First-principles data

Calculations on neutral Se on the Te site (site 1 of 4) in HfZrSe$_2$Te$_2$ in Pm (24-atom host supercell) with r2SCAN+D3(BJ) yield a N(E) within ~0.4 eV of E$_F$ of 0.145 states/eV per atom.
Calculations on a neutral Au-site vacancy in PtAu$_4$ in I4/m (30-atom host supercell) with r2SCAN+rVV10 yield a N(E) within ~0.4 eV of E$_F$ of 0.345 states/eV per atom.
Calculations on β-niobium subcarbide with HISS yield a N(E) within ~0.4 eV of E$_F$ of 0.314 states/eV per atom.
Calculations on rock salt chromium mononitride with HISS (remark: not the ground state) yield a N(E) within ~0.4 eV of E$_F$ of 0.002 states/eV per atom and a largest on-site spin moment of 2.678 Bohr magnetons. Experimentally, it has an ordered moment of 2.4 μB (for Cr, in the orthorhombic phase below the Néel point, by neutron diffraction).
Calculations on Bi replacing Zn in ZnInGeAs$_3$ in Cm (substitution level 1/6) with DFT-r2SCAN yield a N(E) within ~0.4 eV of E$_F$ of 0.120 states/eV per atom.
With PBEsol+D3, we obtain for famatinite-type Cu$_3$AsSe$_4$ a N(E) within ~0.4 eV of E$_F$ of 0.418 states/eV per atom.
Calculations on ZrCuGe in Pnma with DFT-HSE06 yield a N(E) within ~0.4 eV of E$_F$ of 0.324 states/eV per atom.
Calculations on a neutral Fe-site vacancy in Fe$_2$Ni$_7$ in P$\bar{3}$1m (27-atom host supercell) with DFT-r2SCAN yield a N(E) within ~0.4 eV of E$_F$ of 0.922 states/eV per atom, a spin polarization ratio near the Fermi energy of -64.99 % and a largest on-site spin moment of 3.151 Bohr magnetons.